{"compound": "HfSnSi2O8", "space_group": "#119", "method": "PBE", "hole mass (harmonic mean over directions) [m_e]": 2.349}
{"compound": "In2Ga3ScN6", "space_group": "#6", "method": "mBJ", "remark": "doubtful", "hole mass (harmonic mean over directions) [m_e]": 0.622}
{"compound": "Al8Te4SeS3", "system": "free-standing 2D crystal", "method": "LDA", "hole mass (harmonic mean over directions) [m_e]": 0.217}
{"compound": "Al3InB2N6", "space_group": "P1", "method": "PBEsol", "hole mass (harmonic mean over directions) [m_e]": 0.925, "shear modulus (Hill average) [GPa]": 139.2, "Young's modulus (Hill average) [GPa]": 348.1, "highest zone-centre vibration of the computed cell [cm⁻¹]": 920.5, "energy of mixing from AlInN2 and AlBN2 in the Cm structure [meV/atom]": 46.62, "Poisson's ratio (Hill average)": 0.250}
{"compound": "Cr2Cl3Br3", "space_group": "#146", "method": "rev-vdW-DF2", "hole mass (harmonic mean over directions) [m_e]": 2.793, "largest spin moment on one atom [μB]": 2.877}
{"compound": "cotunnite-type zirconia", "space_group": "#62", "method": "r2SCAN+D3(BJ)-ATM", "hole mass (harmonic mean over directions) [m_e]": 1.186}
{"compound": "Mg6CdHgF16", "space_group": "C2/m", "method": "PBEsol", "remark": "doubtful", "hole mass (harmonic mean over directions) [m_e]": 5.944}
{"compound": "Mg3ZnSiGeO8", "space_group": "#156", "method": "mBJ", "remark": "doubtful", "hole mass (harmonic mean over directions) [m_e]": 2.027}
{"compound": "Zn2PBr", "space_group": "#160", "system": "free-standing 2D crystal, 1 layer", "method": "PBE+D3(BJ)", "hole mass (harmonic mean over directions) [m_e]": 0.178}
{"compound": "MgZnBr4", "space_group": "#10", "system": "free-standing 2D crystal, 2 layers", "method": "PBE+D3(BJ)", "remark": "doubtful", "hole mass (harmonic mean over directions) [m_e]": 0.915}
{"compound": "YTaO4", "space_group": "P21", "method": "PBEsol", "hole mass (harmonic mean over directions) [m_e]": 1.849, "shear modulus (Hill average) [GPa]": 87.04, "Young's modulus (Hill average) [GPa]": 222.3, "highest zone-centre vibration of the computed cell [cm⁻¹]": 782.3, "experiment": "YTaO4 (P2/c): Young's modulus = 182 GPa (film, nanoindentation)"}
{"compound": "orthorhombic germanium selenide", "system": "free-standing 2D crystal, 2 layers", "method": "LDA", "remark": "doubtful", "hole mass (harmonic mean over directions) [m_e]": 0.217}